Calculated properties

- ordered Mg₀.₅Hg₀.₅S (space group R3m, No. 160), +3% biaxial strain in the (0001) plane: GGA-PBEsol lowest optical-branch frequency at the BZ center (negative for an imaginary mode) 46.82 cm⁻¹
- GaN, sheet: r²SCAN ionization potential 5.53 eV
- LiCoMnF₆ (space group P321, No. 150): PBE+U unit-cell parameter a 8.747 Å, c 4.604 Å
- ilmenite NaBiO₃ (space group R-3, No. 148): PBE+D3 volume 15.0 A^3/atom [measured: volume 14.30 Å³/atom (diffraction)]
- TaNiAl₂ (space group I-4m2, No. 119), +2% uniaxial strain along [110]: EAM (force field) (remark: doubtful: it relaxed to a cell whose proportions differ from the given one's by over 8%) volume 15.3 A^3/atom
- AlN, -2.4% biaxial strain in the (10-10) plane: HSEsol calculated minimum direct energy gap 5.500 eV [measured: unstrained AlN (P63mc): band gap 6.1 eV (direct)]
- ordered Cd₁.₅Zn₁.₅CSe (space group Cmm2, No. 35): DFT-LDA (remark: doubtful) density of states within about 0.2 eV of the Fermi energy 0.065 states/eV per atom
- ordered W₀.₂₅Mo₀.₇₅O₂ (space group P-6m2, No. 187): rev-vdW-DF2 calculated minimum direct energy gap 1.303 eV
- 2H-CuGaO₂, -0.5% biaxial strain in the (0001) plane: GW (G0W0 from PBE) calculated bandgap 1.88 eV [measured: unstrained CuGaO2 (delafossite): optical gap 3.6 eV (direct absorption edge)]
- orthorhombic Tl₂Ba₂CuO₆ (space group Cmce, No. 64), -0.8% biaxial strain in the (001) plane: GGA-PBE (remark: doubtful) εzz (z normal to the (001) plane) 0.674 %
- V₄C₃N (space group Pm-3m, No. 221): PET-OMat-S (machine-learned potential) lowest optical-branch frequency at the BZ center (negative for an imaginary mode) 125.6 cm⁻¹
- In2GaAlO6 (space group Cm), +2% biaxial strain in the (001) plane, other dimensions held: GGA-PBEsol directional harmonic mean hole mass ⟨1/mh*⟩⁻¹ 3.175 m0, elastic strain energy 8.728 meV per atom, average of the two in-plane principal stresses (tension taken as positive) 6.082 GPa
- Pb₃ZrTi₂O₉ (space group P4mm, No. 99), +0.5% uniaxial strain along [001]: PW91 calculated bandgap 1.56 eV
- TaSn₂Se₆ (space group P-3m1, No. 164): PBE+D3(BJ) formation energy -0.47 eV/atom
- TiTa₂NbC₄ (space group Cm, No. 8), +3% biaxial strain in the (010) plane: GGA-PBEsol calculated bandgap 0.00 eV
- VCo₂Ge (space group Fm-3m, No. 225), at 8 GPa: DFT-LDA density of states within about 0.2 eV of the Fermi energy 1.367 states/eV per atom, average Fermi velocity 1.662 10⁵ m/s, near-EF spin polarization -17.27 %, highest spin magnetic moment among all atomic sites 0.786 μB